Simulation summary

With DFT-r2SCAN, we obtain for tetragonal YTiNi (space group No. 129) an atomic volume of 19.4 Å^3/atom.
Calculations on cubic Li$_2$PdIn (space group No. 216) with DFT-PBEsol yield an atomic volume of 15.7 Å^3/atom.
In the lab, CaMg(AsO4)F (C2/c) shows a volume of 12.11 Å³/atom (diffraction). Calculations on tilasite (CaMg(AsO$_4$)F) with DFT-HSE06 yield an atomic volume of 12.3 Å^3/atom.
With DFT-r2SCAN, we obtain for monoclinic K$_3$BAs$_2$ (space group No. 15) an atomic volume of 31.1 Å^3/atom.
Calculations on monoclinic Cu$_2$ZnSiTeSe$_3$ (space group No. 8) with r2SCAN+rVV10 yield an atomic volume of 22.1 Å^3/atom.
In the lab, Rh (Fm-3m) shows a volume of 13.75 Å³/atom (diffraction). With DFT-r2SCAN, we obtain for Rh (space group Fm-3m) an atomic volume of 13.7 Å^3/atom.
In the lab, ZrCl (R-3m) shows a volume of 22.37 Å³/atom (diffraction). Calculations on ZrCl (space group R-3m) with r2SCAN+D4 yield an atomic volume of 23.0 Å^3/atom.
Calculations on orthorhombic Hf$_2$ZrN (space group No. 20) with DFT-r2SCAN yield an atomic volume of 17.7 Å^3/atom.
Calculations on Ca3Ga4 (space group Immm) with DFT-r2SCAN yield an atomic volume of 24.7 Å^3/atom.
Calculations on cubic Cu$_4$HgIn (space group No. 216) with DFT-r2SCAN yield an atomic volume of 14.6 Å^3/atom.
With r2SCAN+rVV10, we obtain for monoclinic Rb$_2$ZrTe$_3$ (space group No. 14) an atomic volume of 38.0 Å^3/atom.
Calculations on tetragonal Ba$_2$CuUO$_6$ (space group No. 87) with DFT-HSE06 yield an atomic volume of 14.8 Å^3/atom.
Calculations on tetragonal Al$_4$GeSb$_2$Te (space group No. 121) with r2SCAN+rVV10 yield an atomic volume of 27.9 Å^3/atom.
With DFT-PBEsol, we obtain for hexagonal CrRu$_3$ (space group No. 194) an atomic volume of 12.9 Å^3/atom.
With r2SCAN+rVV10, we obtain for orthorhombic La$_3$Ga$_{11}$ (space group No. 71) an atomic volume of 20.4 Å^3/atom.
With rev-vdW-DF2, we obtain for monoclinic In$_2$Se$_5$ (space group No. 12) an atomic volume of 27.2 Å^3/atom.
With DFT-HSE06, we obtain for tetragonal barium tetratitanate (space group No. 85) an atomic volume of 15.6 Å^3/atom.
With vdW-DF-cx, we obtain for trigonal Ba$_4$Te$_2$I$_3$ (space group No. 164) an atomic volume of 44.2 Å^3/atom.
Calculations on hexagonal Sc$_2$BeSi$_3$ (space group No. 191) with DFT-r2SCAN yield an atomic volume of 15.7 Å^3/atom.
With DFT-r2SCAN, we obtain for tetragonal Pd$_5$SnSe$_2$ (space group No. 139) an atomic volume of 18.7 Å^3/atom.
Calculations on tetragonal Dy$_5$Ru$_2$Bi (space group No. 140) with DFT-r2SCAN yield an atomic volume of 25.4 Å^3/atom.
As measured, TiGa3 (I4/mmm) has a volume of 15.67 Å³/atom (diffraction). With DFT-r2SCAN, we obtain for D022-TiGa3 (space group I4/mmm) an atomic volume of 15.5 Å^3/atom.
As measured, Ag2O3 (Fdd2) has a volume of 12.36 Å³/atom (diffraction). With r2SCAN+rVV10, we obtain for orthorhombic silver(III) oxide (space group No. 43) an atomic volume of 12.2 Å^3/atom.
In experiments on HgIn2Te4 (I-4), the volume is 33.81 Å³/atom (diffraction). Calculations on defect chalcopyrite HgIn$_2$Te$_4$ with DFT-r2SCAN yield an atomic volume of 36.3 Å^3/atom.
Calculations on Na2Zr(OH)6 (space group R3) with r2SCAN+rVV10 yield an atomic volume of 9.3 Å^3/atom.
Experimentally, Fe2B (I4/mcm) has a volume of 9.24 Å³/atom (diffraction). With DFT-r2SCAN, we obtain for CuAl2-type diiron boride an atomic volume of 9.2 Å^3/atom.
With r2SCAN+rVV10, we obtain for Cu2SnTeS2 (space group Cmc21) an atomic volume of 22.2 Å^3/atom.
Calculations on tetragonal Pd$_5$GaP (space group No. 123) with DFT-r2SCAN yield an atomic volume of 14.8 Å^3/atom.
Calculations on rhombohedral Na$_3$Tl$_4$ (space group No. 166) with DFT-r2SCAN yield an atomic volume of 28.6 Å^3/atom.
Experiment gives CuBr (F-43m) a volume of 23.03 Å³/atom (diffraction). With r2SCAN+rVV10, we obtain for γ-copper(I) bromide an atomic volume of 22.1 Å^3/atom.
With DFT-r2SCAN, we obtain for monoclinic Cu$_2$CdGeSe$_2$S$_2$ (space group No. 5) an atomic volume of 21.4 Å^3/atom.
Calculations on monoclinic La$_3$ZnGaGe$_4$ (space group No. 8) with DFT-r2SCAN yield an atomic volume of 23.4 Å^3/atom.